DFT results

C4 Hf1 Si2 Zr1 (space group P3m1), under biaxial strain of +4.5% in the (0001) plane, other dimensions fixed; PET-OMAD-S (machine-learned potential); elastic strain energy 57.64 meV/atom; half-trace of the in-plane stress tensor (compression negative) 14.23 GPa
ZrGe2 (space group P6/mmm); DFT-r2SCAN; cell volume per atom 19 A^3/atom; vs lab value: ZrGe2 (Cmcm): volume 17.78 Å³/atom (diffraction)
Cs2 F6 Na1 Rh1 (space group Fm-3m); DFT-HSE06; electron effective mass 1.73 m_e
ordered Si<sub>0.5</sub>Sn<sub>0.5</sub> (space group P-4m2); PET-OMat-S (machine-learned potential); cell volume per atom 28 A^3/atom
Hf1 Ni1 Si4 Zr2 (space group Pm); MACE-MPA-0 (machine-learned potential); cell volume per atom 16 A^3/atom
MgHg2ZnSe4 (space group Aem2); MACE-MPA-0 (machine-learned potential); polycrystalline shear wave velocity 1.628 km s⁻¹; elastic-constant Debye temperature T<sub>D</sub> 179.1 K
Co1 Pt1 Se4 (space group C2/m); HSEsol; theoretical E<sub>g</sub> 0.0 eV
Mn1 Pd2 Pt9 (space group P4/mmm), lattice parameters set to MnCo<sub>2</sub>Pt<sub>9</sub> values; MACE-MPA-0 (machine-learned potential); bulk modulus K 278 GPa
orthorhombic BeSiN2 (space group Pna21), +1.5% biaxial strain in the (001) plane; DFT-HSE06; theoretical E<sub>g</sub> 6.5 eV
PbLa2O4 (space group Cmcm); DFT-HSE06; theoretical E<sub>g</sub> 3.8 eV
Cl2 Hf1 I4 Zr1 (space group C2), biaxially strained by +1% in the (001) plane; HSE06+D3(BJ); theoretical E<sub>g</sub> 0.6 eV
Ag3 Fe1 (space group Pm-3m); TM (remark: not the ground state); formation enthalpy 0.4 eV per atom
Ag1 Cu1 Rb2 Te2 (space group P-6m2); SevenNet-0 (machine-learned potential); Voigt–Reuss–Hill shear modulus 11.07 GPa; Hill Young's modulus E<sub>H</sub> 28.51 GPa; second-order elastic constant C<sub>11</sub> 63.23 GPa; second-order elastic constant C<sub>12</sub> 37.18 GPa; second-order elastic constant C<sub>13</sub> 5.64 GPa; second-order elastic constant C<sub>33</sub> 21.92 GPa
Pb3 Pt2 (space group P-3m1), lattice parameters set to Pt<sub>2</sub>In<sub>3</sub> values; DFT-HSE06; theoretical E<sub>g</sub> 0.0 eV
Bi2 Fe1 O6 Ru1 (space group P4/mmm), at p = 20 GPa; r2SCAN+rVV10 (remark: doubtful: the run may have ended in a false, metastable or unconverged electronic or spin state); electronic DOS in a window of about ±0.2 eV centered on the Fermi energy 0.817 states/eV per atom; near-E<sub>F</sub> spin polarization -25.77 %; largest local spin magnetic moment μ<sub>spin</sub> 1.181 μB
Al1 Au1 Pt1 Sc1 (space group F-43m); DFT-r2SCAN; formation enthalpy -1.0 eV per atom